LDA run on TiNb3Mo2C3 in P3m1 finished: computed energy gap = 0.00 eV
GGA-PBEsol run on Ag2CO3 (disilver carbonate) in P21/m finished: computed minimum direct band gap = 1.165 eV
PET-MAD-S 1.6 (machine-learned potential) run on ZrTaSi2 in R-3m finished: K_0 = 139 GPa
PBE+D3(BJ) run on ordered GaSe0.875S0.125 in P3m1 finished: harmonic average of the effective mass of holes over crystal directions = 0.225 m_e
GGA-PBE run on Pb3GeSSe2Te, sheet, uniaxial Δa/a_0 = -0.75%, with a the shortest lattice vector finished: m_e* = 0.16 m_e
GGA-PBEsol run on YAl2GaO6 in R3 finished: m_e* = 0.37 m_e
PET-OMAD-S (machine-learned potential) run on Li2CuS2 in P-4m2, P-4m2 ordered phase, 33% dissimilar pairs finished: V/N = 15.7 A^3/atom
PBE+U run on Fe2Co2Al2O9 in Pbam finished: E_form = -1.95 eV/atom
PBEsol+D3(BJ) run on B2NP in Cmm2, at 1 GPa finished: computed energy gap = 0.47 eV
GGA-PBE run on MoReSe4, sheet (remark: doubtful: it includes the strain energy of another functional's geometry) finished: E_form = -0.40 eV/atom
GGA-PBE run on CuS in Fm-3m finished: computed energy gap = 0.00 eV
GGA-PBE run on Ti2VS4Se2, sheet finished: density of states within about 0.2 eV of the Fermi energy = 0.489 states/eV per atom, spin polarization near the Fermi level = 66.34 %, maximum site-projected spin moment = 1.012 μ_B
GGA-PBE run on B2Al3AsSb4 in Imm2 finished: V/N = 24.1 A^3/atom
GGA-PBE run on fluorite-type platinum dialuminide in Fm-3m finished: softest optical mode frequency at q = 0 (negative if unstable) = 218.5 cm^-1
r²SCAN run on Cd5ZnS5Se in P2, -1.5% axial strain in the [001] direction finished: m_e* = 0.15 m_e
PET-OMat-S (machine-learned potential) run on ZrSi5N8 in I-4 (remark: without LO-TO splitting) finished: highest optical phonon frequency at Γ = 939 cm^-1
GGA-PBE run on HfGeO4 in I-4m2 finished: θ_D from elastic constants = 422.4 K
GGA-PBEsol run on ZrCo6Ge3Si3 in P-6m2, at 1.5 GPa finished: density of states within about 0.4 eV of the Fermi energy = 0.663 states/eV per atom
optB88-vdW run on ordered CdS0.25Se0.75 in Pmm2 finished: V/N = 24.0 A^3/atom
PET-OMat-S (machine-learned potential) run on 15R-carborundum, (0001) biaxial strain, ε = -1% finished: V/N = 10.3 A^3/atom [expt.: unstrained SiC (P3m1): volume 10.33 Å³/atom (diffraction)]
SevenNet-0 (machine-learned potential) run on Ca2ZrRuO6 in P4/mmm (remark: not the ground state) finished: V/N = 13.4 A^3/atom
RPBE run on Ga5AlP6 in Pm, (001) biaxial strain, ε = +3% finished: harmonic average of the effective mass of holes over crystal directions = 0.245 m_e
GGA-PBEsol run on In4Ga2P3Sb3 in Cm, -0.8% biaxial strain in the (001) plane finished: V/N = 27.4 A^3/atom
GGA-PBEsol run on Mg2ZnO3 in P-3m1, (0001) biaxial strain, ε = -1% (remark: without LO-TO splitting) finished: highest optical phonon frequency at Γ = 587 cm^-1
GGA-PBEsol run on CsCl-type ScAl finished: V/N = 18.7 A^3/atom
revPBE run on SnS (stannous sulfide), sheet finished: computed minimum direct band gap = 1.475 eV
GFN1-xTB (tight binding) run on PbTe (lead monotelluride), sheet finished: mean 2D Young's modulus = 67.07 N/m
GLLB-SC run on ordered Ge2.5Si0.5N4 in F-43m, (001) biaxial strain, ε = -3% (remark: doubtful) finished: harmonic average of the effective mass of holes over crystal directions = 0.739 m_e
GGA-PBE run on ScTiC2 in R-3m, -2% axial strain in the [0001] direction finished: density of states within about 0.2 eV of the Fermi energy = 0.454 states/eV per atom, ⟨v_F⟩ = 5.540 10⁵ m/s, strain energy E_s = 3.582 meV per atom, uniaxial stress (+ tensile, − compressive) = -5.003 GPa
r2SCAN+SOC run on double perovskite LiSr2ReO6 in Fm-3m, +1% uniaxial strain along [111] finished: V/N = 12.1 A^3/atom
GGA-PBEsol run on TiWRh2 in P4/mmm, (001) biaxial strain, ε = +0.8% finished: lattice constant a = 2.804 Å, unit-cell parameter c = 7.402 Å, density ρ = 12.48 g/cm^3, average nearest-neighbor distance = 2.708 Å, distance from titanium to the closest atom in its first coordination shell = 2.704 Å, maximum first-shell bond length around titanium = 2.804 Å
GGA-PBEsol run on ordered Ta0.5Nb0.5C in R-3m, (0001) biaxial strain, ε = +2.4% finished: out-of-plane strain normal to (0001) = -1.755 %